## WVO4 in Pmma, +1% uniaxial strain along [100], other dimensions held
GGA-PBE results
density of states within about 0.4 eV of the Fermi energy: 0.522 states/eV per atom
spin polarization near the Fermi level: 31.42 %
highest spin moment of any atom: 1.425 μB
ΔE vs. the undeformed cell: 0.526 meV per atom
tension-positive uniaxial stress: 1.146 GPa

## PdNi3 in Cmmm, +1% uniaxial strain along [001], other dimensions held
MEAM (force field) results
ΔE vs. the undeformed cell: 1.134 meV per atom
tension-positive uniaxial stress: 2.933 GPa

## Cu2AlGaS4 in I-4, -3% biaxial strain in the (001) plane, other dimensions held
GGA-PBE results
lowest zone-centre optic mode frequency (negative when imaginary): 77.13 cm-1
average electronic part of the relative permittivity: 7.487
directionally averaged long-wavelength refractive index: 2.736

## cubic ruthenium ditelluride, at 6 GPa
GGA-PBEsol results
atomic volume: 20.7 Å³/atom
observed: RuTe2 (Pa-3) at ambient pressure: volume 21.75 Å³/atom (diffraction)

## 1T-HfSe2 in P-3m1, +0.75% biaxial strain in the (0001) plane
SevenNet-0+D3(BJ) (machine-learned potential) results
lowest zone-centre optic mode frequency (negative when imaginary): 99.17 cm-1

## Cd2Zn2S3Se in P3m1, #156
AM05+U results
average electron effective mass: 0.15 m₀

## ordered Ga0.5Al0.5Sb in Cm, #8
DFT-LDA results
theoretical energy gap: 0.44 eV

## Hf3SnO8 in P4/mmm
HSEsol results
theoretical energy gap: 2.89 eV

## ScInGaN3 in P3m1, #156
HSE results
theoretical lowest direct band-gap energy E_dir: 2.767 eV

## CaSrO4 in I422
GGA-PBEsol results
remark: without LO-TO splitting
maximum zone-center phonon frequency (no LO-TO splitting): 875 cm-1

## Sr2RuSnO6 in P4/mbm, #127
DFT-LDA results
magnetic moment: 0.09 Bohr magnetons per atom

## Hf2Ti3CN4 in C2/m, +2% biaxial strain in the (100) plane
DFT-LDA results
lattice parameter along the a axis: 9.696 Å
lattice parameter b: 4.408 Å
unit-cell parameter c: 6.969 Å
crystallographic density D_x: 9.027 g/cc
⟨d_NN⟩: 2.134 Å
shortest N–neighbor distance in the first coordination shell: 2.089 Å

## α-germanium
rSCAN results
polycrystalline shear modulus in the Voigt-Reuss-Hill approximation: 54.54 GPa
VRH Young's modulus: 130.6 GPa
elastic stiffness coefficient c11: 125.9 GPa
elastic stiffness coefficient c12: 44.74 GPa
elastic stiffness coefficient c44: 66.49 GPa
observed: shear modulus 52 GPa (300 K), Young's modulus 132 GPa, C11 128.9 GPa (single crystal, 298 K), C12 48.8 GPa (diamond structure, elastic wave velocity), C44 67.1 GPa (at room temperature, by ultrasonic waves, on a single crystal)

## ordered W0.5Mo0.5N in P3m1, #156, +1.5% biaxial strain in the (0001) plane
GGA-PBEsol results
density of states within about 0.4 eV of the Fermi energy: 0.393 states/eV per atom

## yttrium niobate (YNbO4) in P2_1, #4, +2.25% uniaxial strain along [001]
GGA-PBEsol results
average electron effective mass: 1.83 m₀

## In6P5As in Pm, #6, +2% biaxial strain in the (001) plane
GFN1-xTB (tight binding) results
ΔE vs. the undeformed cell: 7.004 meV per atom
average in-plane stress (tensile positive): 2.135 GPa